First-principles data

CsK3Na4Se4 [P-43m] | DFT-r2SCAN | direction-averaged optical dielectric constant 3.398
Ga2AlP2As [P3m1, no. 156] | DFT (LDA) | direction-averaged optical dielectric constant 10.45 | polarization-averaged long-wavelength refractive index 3.232
ScAlN2 [Cm, no. 8] | DFT-r2SCAN | direction-averaged optical dielectric constant 5.438 | polarization-averaged long-wavelength refractive index 2.332
NaLi5Cl4Br2 [C2/m] | DFT-PBEsol | direction-averaged optical dielectric constant 3.118 | polarization-averaged long-wavelength refractive index 1.766
YInH6O6 [P-6] | DFT-PBEsol | direction-averaged optical dielectric constant 3.539 | polarization-averaged long-wavelength refractive index 1.881 | signed birefringence (n_ε − n_ω) 0.126
ceria (CeO2) | DFT-PBEsol | direction-averaged optical dielectric constant 7.821 | polarization-averaged long-wavelength refractive index 2.797 | signed birefringence (n_ε − n_ω) 0.000; vs measured: electronic permittivity = 5.31 (single crystal, transmissivity and reflectivity), refractive index = 2.18 (at 550 nm)
Be2Cd2Se3Te [Pmm2, no. 25] | DFT-PBE (remark: doubtful) | direction-averaged optical dielectric constant 7.475 | polarization-averaged long-wavelength refractive index 2.734
SiGeC2 [P-4m2, no. 115] | DFT-PBEsol | direction-averaged optical dielectric constant 7.577 | polarization-averaged long-wavelength refractive index 2.753
Be4Te3Se [P-43m] | PW91 | direction-averaged optical dielectric constant 7.154 | polarization-averaged long-wavelength refractive index 2.675 | signed birefringence (n_ε − n_ω) 0.000
InAlN2 [Pmn21, no. 31] | DFT-PBEsol (remark: doubtful) | direction-averaged optical dielectric constant 6.273 | polarization-averaged long-wavelength refractive index 2.505
TiSiO4 [F-43m, no. 216] | DFT-PBEsol | direction-averaged optical dielectric constant 2.597
γ-GeSi2N4 | DFT-PBE | direction-averaged optical dielectric constant 5.657 | polarization-averaged long-wavelength refractive index 2.378 | signed birefringence (n_ε − n_ω) 0.000